Calculations on Si4GeC3 [P-43m, No. 215] ((001)-plane biaxial strain: +1.6%, cell clamped out of plane) with HSE03 yield a density of states within about 0.2 eV of the Fermi level of 0.073 states/eV per atom, an energy relative to the unstrained cell of 7.872 meV/atom and a mean in-plane stress, positive in tension of 6.023 GPa.

Calculations on TaAu [P4/nmm] with BEEF-vdW (remark: doubtful) yield a density of states within about 0.2 eV of the Fermi level of 0.800 states/eV per atom.

Calculations on CrIr3 [Pm-3m] (+0.75% biaxial strain in the (110) plane) with DFT-r2SCAN yield a density of states within about 0.2 eV of the Fermi level of 0.673 states/eV per atom, a mean Fermi velocity of 5.894 10⁵ m/s, a spin polarisation near the Fermi level of 40.97 %, a largest spin moment on one atom of 2.452 μB, an energy relative to the unstrained cell of 3.420 meV/atom and a mean in-plane stress, positive in tension of 5.198 GPa.

Calculations on As4TeSe3Cl4 [P1] with HSE06+D3(BJ) yield a calculated band gap of 1.48 eV.

Calculations on ordered AgGaS1.5Te0.5 [P3m1, No. 156] with HSE06+D3(BJ) yield a formation energy of -0.08 eV/atom.

With DFT-HSE06, we obtain for SrCdBiF [P4/nmm, No. 129] (-2% [110] uniaxial strain) a lowest optical phonon at the zone centre (negative if imaginary) of 47.55 cm⁻¹.

With DFT-HSE06, we obtain for SrRu2GeP [I4mm, No. 107] a formation energy of -0.85 eV/atom.

With DFT-HSE06, we obtain for SrAl2S4 [I422] (+0.8% biaxial strain in the (110) plane) a volume of 23.9 Å³/atom.

Calculations on ordered TiSSe0.5Te0.5 [P3m1, No. 156] (with the lattice vectors of Hf2S2SeTe) with rVV10 (remark: without LO-TO splitting) yield a highest zone-center phonon of 280 cm-1.

With DFT-PBEsol, we obtain for Ba2Cd3AuGe4 [C222, No. 21] a bulk modulus of 60 GPa.

With WC, we obtain for Ga2Se2Te [I4_1md, No. 109] a calculated band gap of 1.65 eV.

Calculations on AgInTe2 [P3m1, No. 156] with r2SCAN+SOC yield a calculated band gap of 0.00 eV. Experiment gives AgInTe2 (I-42d) a band gap of 0.96 eV.

With DFT-r2SCAN, we obtain for wurtzite ZnTe [P63mc] a static dielectric constant of 10.2. As measured, ZnTe (F-43m) has a static permittivity of 10.

Calculations on YScAs2O8 [I-4m2] with DFT-HSE06 yield a calculated band gap of 6.02 eV.

Calculations on As4S3O [P1, No. 1] (-1.5% biaxial strain parallel to (001)) with r2SCAN+D3(BJ) yield a volume of 21.9 Å³/atom.

With DFT-r2SCAN, we obtain for CdZn2PBr3 [Pm, No. 6] a lattice constant a of 6.902 Å, a lattice constant b of 4.069 Å, a lattice constant c of 6.930 Å, a density of 4.384 g/cm³, a mean distance to the nearest neighbour of 2.419 Å and a β of the conventional cell of 90.16 °.